- GeSiW(100) surface [I4mm], film thickness 9.8 Å: GGA-PBEsol average nearest-neighbor distance 2.591 Å, geometric slab thickness excluding atomic radii 8.340 Å, minimum atomic pair distance r_min 2.518 Å
- Cd₂SeTe [P4̄m2]: GGA-PBE D_calc 5.489 g/cm³, average nearest-neighbor distance 2.738 Å, average distance from Te to its 4 nearest neighbors 2.829 Å, average distance from Se to its 4 nearest neighbors 2.708 Å
- β-tin nitride(0001) surface, film thickness 6.9 Å: HSE calculated energy band gap 1.20 eV [experiment: bulk Sn3N4 (γ, spinel, Fd-3m): band gap 1.55 eV]
- Sr₂GaTaO₆ (strontium gallium tantalate) [I4/m]: DFT-LDA V/N 11.9 Å3/atom [experiment: volume 12.27 Å³/atom (298 K, diffraction)]